Computed values

At the HSE06@PBE level, CsHSO4 (space group P21/c) (-1.6% uniaxial strain along [100]) shows a calculated band-gap energy of 7.6 eV.

According to PBE0@PBE, Ta3NbO10 (space group Amm2) (at 4.5 GPa) has a calculated band-gap energy of 5.6 eV.

According to PBEsol, Al3As4Ga3P2 (space group #8) has a calculated band-gap energy of 1.1 eV.

At the GLLB-SC level, Sc3Y2Al3N8 (space group Cm) shows a calculated band-gap energy of 2.4 eV.

At the AM05 level, ZrWN2 (zirconium tungsten nitride) (space group #123) shows a calculated band-gap energy of 0.0 eV.

At the PBE level, ordered In0.5Al0.5N (space group #166) (at the lattice parameters of ScAlN2) shows a calculated band-gap energy of 2.3 eV. Experiment gives In0.5Al0.5N (alloy, wurtzite, P63mc) an optical gap of 2.56 eV (film, sputtered on sapphire, degenerate n-type 10^20-10^21 cm-3, Burstein-Moss shifted).

According to r2SCAN, TlCu3HfSe4 (space group P-43m) has a calculated band-gap energy of 2.0 eV.

According to PBE+D3(BJ), MoSSe (space group #164) (-1.5% (0001) biaxial strain) has a calculated band-gap energy of 0.6 eV. As measured, MoSSe (P3m1) has an optical gap of 1.78 eV (film, 1 layer, 0 K, photoluminescence of the neutral exciton).